Simulation summary

crystal & space group & case & experiment & theory & remark & result \\
\hline
InSbSe2Te & R3m, No. 160 & - & - & LDA & - & formation energy -0.28 eV per atom \\
ordered In0.5Al0.5ScO3 & R3, No. 146 & (0001) biaxial strain, ε = +0.5% & - & LDA & - & lattice constant a 5.187 Å; lattice constant c 13.78 Å; density 5.084 g/cm³; mean distance to the nearest neighbour 1.961 Å; shortest distance from Sc to its first shell of neighbours 2.019 Å; longest distance from Sc to its first shell of neighbours 2.174 Å \\
GaNbO4 (gallium niobate) & C2/m, No. 12 & (010) biaxial strain, ε = +1.5% & unstrained GaNbO4 (C2): volume = 12.59 Å³/atom (diffraction) & PET-OMat-S (machine-learned potential) & - & volume 13.3 Å³ per atom \\
CoAg3 & P-6m2 & - & - & GGA-PBE & - & volume 16.2 Å³ per atom \\
CdBr2 (cadmium bromide) & - & freestanding sheet & - & GGA-PBE & - & electron affinity 4.08 eV \\
1T-TaS2 & P-3m1 & - & TaS2 (2H, P63/mmc): highest zone-centre phonon = 400 cm⁻¹ (Raman spectroscopy) & PBE+D3(BJ) & without LO-TO splitting & highest zone-center phonon frequency 377 cm⁻¹ \\
HfSnTe4 & I-4, No. 82 & (001) biaxial strain, ε = -1.2% & - & GGA-PBE & - & theoretical smallest direct gap 0.572 eV \\
fluorite-type cobalt disilicide & Fm-3m, No. 225 & (111) plane strained biaxially by -1.5%, remaining dimensions unchanged & - & GFN1-xTB (tight binding) & - & energy relative to the unstrained cell 7.476 meV/atom; mean in-plane stress, positive in tension -6.285 GPa \\
KYF4 & R-3m & - & - & PET-MAD-S 1.6+D3(BJ) (machine-learned potential) & - & formation energy -4.06 eV per atom \\
Ba2HfS4 & I4/mmm, No. 139 & (100) biaxial strain, ε = +0.75% & - & GGA-PBE & - & energy relative to the unstrained cell 1.260 meV/atom; mean in-plane stress, positive in tension 0.952 GPa \\
FePdPt2 & P4/mmm & - & - & GGA-PBEsol & not the ground state & volume 14.2 Å³ per atom \\
K3P (potassium phosphide) & P63/mmc, No. 194 & - & - & TPSS & - & theoretical band gap 0.31 eV \\